trigonal Ga2AgLiSi2 (space group No. 164) by PBE+SOC -> density of states within about 0.2 eV of the Fermi level 0.205 states/eV per atom
FeSi-type manganese silicide by LAK -> density of states within about 0.2 eV of the Fermi level 0.263 states/eV per atom, spin polarisation near the Fermi level -44.36 %, largest spin moment on one atom 2.365 μB [lab value: ordered moment = 0.4 μB (cubic B20, for Mn, 0 K)]
tetragonal ZnPb2S2Te (space group No. 107), in the Pb2SnS2Te lattice by PBE -> density of states within about 0.2 eV of the Fermi level 0.220 states/eV per atom
Rh4SiAs (space group R-3m) by LDA -> density of states within about 0.2 eV of the Fermi level 0.521 states/eV per atom